Simulation summary

1. Cd3Zn3Se2Te4 (P3m1): DD-RSH-CAM calculated direct gap E_g,dir 1.162 eV
2. Zn3S2Te (I-4m2), -0.5% uniaxial strain along [001]: DFT-LDA calculated direct gap E_g,dir 0.986 eV
3. Ga2Cs2As2O (C2/m), under +6.75% shear between [100] and [010]: PBE0 calculated direct gap E_g,dir 2.405 eV, strain energy 9.007 meV per atom, tangential stress 1.584 GPa
4. half-Heusler titanium cobalt antimonide (F-43m), +0.8% equibiaxial strain in (001): DFT (PBEsol) calculated direct gap E_g,dir 1.747 eV
5. germanium disulphide (Fdd2), under +1.5% shear between [001] and [010]: HSE06 hybrid DFT calculated direct gap E_g,dir 3.714 eV
6. Zn3SrO4 (Pm-3m): HSE06 hybrid DFT calculated direct gap E_g,dir 1.650 eV
7. GaB2N2P (I-4m2), 3 GPa: HSE06 hybrid DFT calculated direct gap E_g,dir 1.955 eV
8. MgCuAs (P63mc): HSEsol (remark: doubtful) calculated direct gap E_g,dir 0.911 eV
9. pyrochlore lutetium dititanate: DD-RSH-CAM+SOC calculated direct gap E_g,dir 5.522 eV
10. CdZn7S5Se3 (P3m1), on the lattice of MgZn7S5Se3: HSE06 hybrid DFT calculated direct gap E_g,dir 1.942 eV
11. Na3TeF (Pm-3m), -0.8% equibiaxial strain in (001): mBEEF calculated direct gap E_g,dir 3.584 eV
12. cubic barium difluoride (Fm-3m), -1% equibiaxial strain in (001): AM05 calculated direct gap E_g,dir 7.204 eV; vs measured: unstrained BaF2 (Fm-3m): smallest direct gap 11.0 eV (far-UV reflectance)
13. Ba3MgO4 (Pmmm): revPBE0 calculated direct gap E_g,dir 3.838 eV
14. ordered Hg0.25Zn0.75Se0.25Te0.75 (R3m): HSE06 hybrid DFT calculated direct gap E_g,dir 0.715 eV
15. BaSr2Tl3S3Cl3 (Cm), +1% biaxial strain in the (001) plane: r2SCAN+SOC calculated direct gap E_g,dir 2.866 eV
16. behierite (BTaO4): DFT (PBEsol) calculated direct gap E_g,dir 3.629 eV